| Formula | Symmetry | Case | Theory | Remark | Result | expt. |
|---|---|---|---|---|---|---|
| tetragonal Ni₉Fe₂Si | P4/mmm, no. 123 | - | DFT (r2SCAN) | - | density of states N(E) averaged over approximately EF ± 0.4 eV 0.578 states/eV per atom; spin polarization P close to the Fermi level -50.51 %; largest local magnetic moment (spin contribution) 3.213 Bohr magnetons; M_orb for the most magnetic atomic species 0.036 Bohr magnetons | - |
| tetragonal Al₃Co₆MoHf₂ | P4/mmm, no. 123 | under biaxial strain of +2.4% in the (001) plane | DFT-PBEsol | - | calculated band-gap energy 0.0 eV | - |
| rhombohedral Al₅GaInP₇ | R3m, no. 160 | under biaxial strain of +2% in the (0001) plane | DFT-PBEsol | - | electron effective mass m* 0.35 m_e | - |
| rhombohedral Ga₃Al₅Rh₈ | R3, no. 146 | - | PET-OMAD-S+D3(BJ) (machine-learned potential) | - | min. optical phonon freq. at Γ (imag. as negative) 111.8 cm^-1 | - |
| tetragonal Zn₃FeHf₄ | P4/mmm, no. 123 | without spin polarization | DFT (LDA) | doubtful: it includes the strain energy of another functional's geometry | relative energy vs. the run started from ferromagnetic order 15.58 meV per Fe atom | - |
| trigonal Mn₃PdPt₂ | P3m1, no. 156 | - | WC | not the ground state | magnetization M 2.0 μB/atom | - |
| hexagonal PdY₈ | P6̄2m, no. 189 | -2.4% (0001) biaxial strain, out-of-plane dimension fixed | TASK | - | density of states N(E) averaged over approximately EF ± 0.2 eV 1.030 states/eV per atom | - |
| baddeleyite-type TaNO | - | at a pressure of 5 GPa | DFT-PBEsol | - | V/N 10 Å³/atom | TaNO (P21/c) at ambient pressure: volume 10.66 Å³/atom (diffraction) |
| tetragonal Ni₂P | I4/mcm, no. 140 | - | HSE12s | - | density of states N(E) averaged over approximately EF ± 0.4 eV 0.384 states/eV per atom | - |
| monoclinic Zn₃NaKO₄ | Cm, no. 8 | - | hybrid DFT (HSE06) | - | calculated band-gap energy 2.8 eV | - |
| Cu2HgPbSeTe3 | Cm | - | DFT-PBEsol | - | V/N 29 Å³/atom | - |
| CSe2 | P-3m1 | - | TPSS | - | density of states N(E) averaged over approximately EF ± 0.2 eV 0.600 states/eV per atom; mean Fermi velocity ⟨vF⟩ 6.012 10⁵ m/s | - |
| Hf2RePt | P4/mmm | - | DFT (r2SCAN) | - | density of states N(E) averaged over approximately EF ± 0.2 eV 0.453 states/eV per atom; mean Fermi velocity ⟨vF⟩ 5.081 10⁵ m/s; Poisson's ratio νH in the Hill approximation 0.319; isotropic aggregate VP 4.303 km/s; speed of sound (shear waves, polycrystal) 2.219 km/s; θD^el 283.8 K | - |
| PbS | Cmcm | - | r2SCAN+rVV10 | - | onset energy of strong light absorption (abs. coeff. 10/μm) 2.009 eV; reflectivity at 589 nm 41.99 %; refractive index at 589 nm 4.581; refractive index at 193 nm 1.237; extinction coefficient k at 193 nm 1.981 | PbS (galena, Fm-3m): refractive index 4.3 (single crystal, absorbing crystal) |
| tetragonal Ru₃Hf₂N₅ | I4/mmm, no. 139 | lattice parameters set to Hf₂Ti₃N₅ values | DFT (r2SCAN) | - | density of states N(E) averaged over approximately EF ± 0.2 eV 0.414 states/eV per atom; spin polarization P close to the Fermi level -40.27 %; largest local magnetic moment (spin contribution) 1.166 Bohr magnetons | - |
| monoclinic Al₂GaScN₄ | Cm, no. 8 | - | DFT (r2SCAN) | - | total energy with respect to the Pm configuration with 46% unlike-atom pairs -2.174 meV/atom | - |